Calculated properties

compound & space group & case & functional & remark & result & expt. \\
\hline
InLuO3 & P21/m & using the LuYO3 cell parameters & HSE06 hybrid DFT & - & theoretical E_g^dir 2.847 eV & - \\
PdV3N & Pm-3m & - & PBEsol+DMFT & - & largest paramagnetic-state d-shell local moment at long times 0.462 μ_B; maximum equal-time d-shell moment 1.937 μ_B; mass enhancement factor 1.612 & - \\
ordered Sn0.875Si0.125 & R3m & (11-20) in-plane biaxial strain of +1.5%, no out-of-plane cell relaxation & DFT (PBEsol) & without LO-TO splitting & highest optical phonon frequency at Γ 300 1/cm & - \\
ordered KSbS0.5Se1.5 & P1 & - & DFT (PBEsol) & - & hole conductivity effective mass (directional harmonic mean) 1.120 m₀; Voigt–Reuss–Hill shear modulus 8.14 GPa; VRH Young's modulus 20.85 GPa; ν (Hill average) 0.280; longitudinal sound velocity v_l (polycrystalline) 2.608 km/s; transverse wave speed c_T in a polycrystalline solid 1.442 km/s & - \\
BaYPt2 & P4/mmm & - & LDA+SOC & - & DOS near E_F (about ±0.2 eV) 0.490 states/eV per atom; mean magnitude of the group velocity on the Fermi surface 5.299 10⁵ m/s & - \\
GaIn2Hf & I-4m2 & using the HfIn2Al cell parameters & HISS & without LO-TO splitting & highest optical phonon frequency at Γ 182 1/cm & - \\
AgV & P4/nmm & at a pressure of 16 GPa & DFT (PBEsol) & - & lowest zone-center optical phonon frequency (negative if imaginary) 160.4 1/cm & - \\
NbTa2C2Si & I4mm & - & WC & - & DOS near E_F (about ±0.2 eV) 0.281 states/eV per atom & - \\
ZnAg2SiS2TeSe & P1 & - & MACE-MPA-0 (machine-learned potential) & - & Voigt–Reuss–Hill shear modulus 15.44 GPa; VRH Young's modulus 41.75 GPa; highest Gamma-point phonon wavenumber of the calculated cell 438.6 1/cm; enthalpy of mixing ΔH_mix from the C2 end members Ag2ZnSiS2Te2 and Ag2ZnSiS2Se2 3.370 meV/atom; ν (Hill average) 0.352; longitudinal sound velocity v_l (polycrystalline) 3.703 km/s & - \\
CaN6 & Fddd & - & DFT (PBEsol) & - & highest Gamma-point phonon wavenumber of the calculated cell 2175 1/cm & - \\
ScAlBi2O6 & Cm & - & DFT (PBEsol) & - & average electronic part of the relative permittivity 5.718; direction-averaged n(0) 2.391 & - \\
AgMgRbTe2 & I-4m2 & - & DFT-LDA & - & volume per atom 29.2 Å3/atom & - \\
hexagonal cadmium sulphide & - & ε_[0001] = -1%, uniaxial & B3PW91 & - & theoretical E_g^dir 2.542 eV & unstrained CdS (P63mc): band gap 2.42 eV \\
Cu2Pd3W & P4/mmm & - & EAM (force field) & doubtful: it relaxed to a cell whose proportions differ from the given one's by over 8% & lowest zone-center optical phonon frequency (negative if imaginary) 60.69 1/cm & - \\
HfZrB4 & Immm & - & DFT (PBEsol) & - & lowest zone-center optical phonon frequency (negative if imaginary) 202.3 1/cm; electron-phonon coupling constant λ 0.118; electronic MFP λ_e (T = 300 K) 49.42 nm & - \\
Ni2SrAs2 & I4/mmm & biaxially strained by +3% in the (100) plane & HSE12s & - & DOS near E_F (about ±0.2 eV) 0.382 states/eV per atom; E(ε) − E(0) 13.95 meV/atom; avg. in-plane stress (+ = tension) 3.736 GPa & - \\